First-principles data

compound & space group & system & observed & functional & remark & result \\
\hline
trigonal Hg$_2$Zn$_2$SSe$_3$ & P3m1 & (0001) biaxial strain, ε = +2.4% & - & GAM & - & theoretical band gap 0.00 eV \\
tetragonal AlPd$_6$Co & P4/mmm & - & - & PET-OMat-S (machine-learned potential) & not the ground state & modulus of rigidity (Hill average) 54.14 GPa; Hill Young's modulus E$_H$ 145.8 GPa; elastic modulus C$_{11}$ 198.7 GPa; elastic modulus C$_{12}$ 134.4 GPa; elastic modulus C$_{13}$ 141.7 GPa; elastic modulus C$_{33}$ 197.2 GPa \\
triclinic C$_6$H$_5$BrN$_2$ & P$\bar{1}$ & - & - & rVV10 & - & formation energy per atom -0.10 eV per atom \\
C8H12Se4 & P-1 & - & - & PET-OMAD-S+D3(BJ) (machine-learned potential) & - & V/N 10.5 Å³/atom \\
monoclinic ULi$_2$Se$_3$ & C2/m & - & - & hybrid DFT (HSE06) & doubtful: it includes the strain energy of another functional's geometry & formation energy per atom -1.55 eV per atom \\
Hf2InP & P63/mmc & +1.5% biaxial strain in the (0001) plane, other dimensions held & - & DFT (PBEsol) & - & average DOS within approximately ±0.2 eV of the Fermi level 0.308 states/eV per atom; strain energy 6.615 meV atom⁻¹; average in-plane stress (tensile positive) 3.573 GPa \\
orthorhombic Pb$_2$SnTeO$_4$Br$_2$ & Amm2 & (100) biaxial strain, ε = +2.4% & - & r2SCAN+SOC & - & direction-averaged hole mass m$_h$ (harmonic mean) 1.252 m_e; strain energy 6.299 meV atom⁻¹; average in-plane stress (tensile positive) 1.947 GPa \\
BaLi4Sb2 & C2/m & on the lattice of BaIn4Sb2 & - & hybrid DFT (HSE06) & - & theoretical min. direct gap 0.267 eV \\
wolframite-type indium niobate & - & uniaxial strain ε = +1.6% along [100] & unstrained InNbO4 (P2/c): volume 11.96 Å³/atom (diffraction) & DFT (PBEsol) & - & V/N 12.1 Å³/atom \\
tetragonal carbon disulfide (CS$_2$) & P4$_2$/mnm & external pressure of 0.5 GPa & - & HSE06+D3 & - & theoretical min. direct gap 3.844 eV \\
trigonal strontium metavanadate (SrV$_2$O$_6$) & P$\bar{3}$1m & - & - & RPA@r2SCAN & - & formation energy per atom -2.58 eV per atom \\
tetragonal Sn$_3$AuPd$_{12}$ & P4/mmm & - & - & TASK & - & theoretical band gap 0.00 eV \\
tetragonal CdAg$_4$Au$_4$ & I4/mmm & - & - & r2SCAN+SOC & - & average DOS within approximately ±0.2 eV of the Fermi level 0.272 states/eV per atom \\
cubic SnPdAg & F$\bar{4}$3m & lattice parameters set to AgAuSn values & - & PBEsol+SOC & - & average DOS within approximately ±0.2 eV of the Fermi level 0.480 states/eV per atom; Fermi-surface average of v$_F$ 9.177 10⁵ m/s \\
monoclinic HgCd$_2$ZnLa$_4$Si$_4$ & C2 & external pressure of 1.5 GPa & - & BLYP & - & theoretical band gap 0.00 eV \\
tetragonal Ga$_4$FeSc$_2$Ge$_2$ & I4/mmm & - & - & DFT (PBEsol) & - & minimum optical phonon frequency ω$_{min}$ at the Γ point (imaginary modes negative) 75.24 1/cm \\
tetragonal CClSb & I4mm & external pressure of 1.5 GPa & - & PBEsol+D3(BJ) & doubtful & direction-averaged hole mass m$_h$ (harmonic mean) 0.750 m_e \\
trigonal barium titanium selenide (BaTiSe$_3$) & P3m1 & lattice parameters set to BaTiS$_3$ values & - & LAK & - & direction-averaged hole mass m$_h$ (harmonic mean) 0.929 m_e \\
orthorhombic Ag$_2$ZnMgCs$_2$S$_4$ & C222 & - & - & AM05 & doubtful: it includes the strain energy of another functional's geometry & formation energy per atom -0.93 eV per atom \\
orthorhombic PdRb$_2$F$_3$Cl & Amm2 & lattice parameters set to K$_2$PdF$_3$Cl values & - & DD-r2SCANH & - & theoretical band gap 5.56 eV \\
orthorhombic C$_3$H$_3$BrO$_2$ & Cmc2$_1$ & external pressure of 2 GPa & - & r2SCAN+rVV10 & - & optical absorption threshold at 10 per micron 3.170 eV; reflectance R at λ = 589 nm 12.02 %; refractive index at 589 nm 2.062; extinction coefficient k at 589 nm 0.000; refractive index at 193 nm 1.794; extinction coefficient k at 193 nm 0.875 \\
CaS2 & Pna21 & - & - & DFT (PBEsol) & - & direction-averaged hole mass m$_h$ (harmonic mean) 0.652 m_e \\
cubic Ag$_3$SO$_4$F & P$\bar{4}$3m & -3.6% biaxial (001) strain at constant perpendicular cell length & - & DFT (r2SCAN) & - & direction-averaged hole mass m$_h$ (harmonic mean) 1.303 m_e; strain energy 21.58 meV atom⁻¹; average in-plane stress (tensile positive) -7.101 GPa \\
rhombohedral AlBiF$_6$ & R$\bar{3}$ & - & - & hybrid DFT (HSE06) & - & optical absorption threshold at 10 per micron 7.318 eV; reflectance R at λ = 589 nm 4.676 %; refractive index at 589 nm 1.552; extinction coefficient k at 589 nm 0.000; refractive index at 193 nm 1.842; extinction coefficient k at 193 nm 0.000 \\
CdHgZn6Te8 & Cm & +1.5% uniaxial strain along [010] & - & hybrid DFT (HSE06) & - & theoretical min. direct gap 1.471 eV \\
monoclinic LuY$_2$Mg$_3$N$_3$O$_3$ & C2/m & - & - & r2SCAN+D3(BJ) & - & formation energy per atom -2.39 eV per atom \\
rhombohedral AlBiCl$_6$ & R$\bar{3}$ & - & - & DFT (PBEsol) & - & elastic modulus C$_{33}$ 59.52 GPa; elastic modulus C$_{44}$ 28.34 GPa; isotropic Poisson ratio (VRH) 0.226; polycrystalline longitudinal sound velocity 3.719 km/s; polycrystalline transverse sound velocity 2.214 km/s; Debye temperature Θ$_D$ from the average sound velocity 252.9 K \\
zinc-blende beryllium sulfide & - & (111) biaxial strain, ε = +1.5% & - & mBJ & - & direction-averaged hole mass m$_h$ (harmonic mean) 0.573 m_e \\
tetragonal YLaO$_2$Te & I4mm & (001) biaxial strain, ε = -1.6% & - & r2SCANh & - & theoretical min. direct gap 3.232 eV \\
monoclinic Cd$_4$S$_3$Se & Pc & - & - & DFT (r2SCAN) & - & total energy with respect to the Pmn21-ordered phase 1.177 meV atom⁻¹ \\
Ga2Sb4N3P3 & P3m1 & - & - & PET-MAD-S 1.6 (machine-learned potential) & without LO-TO splitting & highest optical phonon frequency at Γ 557 1/cm \\
L12 Fe$_3$Ge & - & ++− spin pattern & - & DFT (PBEsol) & - & mean nearest-neighbour distance 2.534 Å \\